Formula; Space group; System; Theory; Remark; Highest optical phonon frequency at Γ [cm^-1]; experiment
Ag₂BaSe₄Si; I-42m; -; DFT (PBEsol); without LO-TO splitting; 403; -
Ba2ScTiO6; Fm-3m; -; DFT (r2SCAN); without LO-TO splitting; 729; -
AsCo₂S₂Sb; P2₁; -; hybrid DFT (HSE06); without LO-TO splitting; 407; -
CaCu₂Sn; P4/mmm; -; PET-OMat-S (machine-learned potential); without LO-TO splitting; 226; -
Au₄CaP₂; R-3m; -; MACE-MPA-0 (machine-learned potential); without LO-TO splitting; 153; -
Ru₂VZn; P4/mmm; under 8 GPa; PET-OMAD-S (machine-learned potential); without LO-TO splitting; 296; -
KRbSe; P4₂/mmc; -; DFT (r2SCAN); without LO-TO splitting; 131; -
AsAuCs₂; Cmcm; under 2 GPa; DFT (PBEsol); without LO-TO splitting; 219; -
RbMg4SbBi2; P4/mmm; -; DFT (LDA); without LO-TO splitting; 268; -
AuCdRhY; Pmmm; -; DFT (PBEsol); without LO-TO splitting; 180; -
C₂Nb₃Si₂V; P3m1; -; DFT (PBEsol); without LO-TO splitting; 641; -
LiAuMoSe4; I-4; -; DFT (LDA); without LO-TO splitting; 350; -
LuScAsTe; R3m; -; DFT (PBEsol); without LO-TO splitting; 248; -
orthorhombic S₂Si; -; under uniaxial strain of -1.5% in the [100] direction; PBEsol+D3(BJ); "doubtful: it relaxed to a cell whose proportions differ from the given one's by over 8%; without LO-TO splitting"; 617; unstrained S2Si (bulk chain structure of edge-sharing tetrahedra, Ibam): highest zone-centre phonon = 630 cm⁻¹ (Raman)
BiInS₆Sb₂; Imm2; -; DFT (PBEsol); without LO-TO splitting; 256; -
F₆PtZr; R-3; -; SevenNet-0 (machine-learned potential); "doubtful: it relaxed to a cell whose proportions differ from the given one's by over 8%; without LO-TO splitting"; 590; -